First-principles data

| Compound | Symmetry | Functional | c33 [GPa] | c44 [GPa] | c66 [GPa] | experiment |
|---|---|---|---|---|---|---|
| beta-AgI | P63mc | RPBE | 31.7 | 5.1 | 5.6 | C33 35.4 GPa (wurtzite, 298 K), C44 3.73 GPa (β, single crystal, 298 K, constant electric field), C66 3.99 GPa (wurtzite, 298 K) |
| cubic perovskite MgKF3 | - | HSEsol | 150 | 49.3 | 49.3 | C44 49.83 GPa |
| RhCeAs | Pnma, #62 | vdW-DF-cx | 226 | 41.7 | 45.6 | - |
| cubic BP | - | revPBE | 332 | 181 | 181 | C44 160 GPa (293 K) |
| Ti2GeC MAX phase | P63/mmc, #194 | GGA-PBE | 288 | 116 | 105 | - |
| alpha-PbCsCl3 | - | B3LYP | 46.0 | 5.4 | 5.4 | C44 5.04 GPa (by ultrasound) |
| pseudobrookite-type Ti2MgO5 | - | optB86b-vdW | 252 | 77.5 | 51.2 | - |
| rock-salt KCl | Fm-3m | HSE | 39.0 | 6.8 | 6.8 | C44 6.29 GPa (single crystal, 300 K) |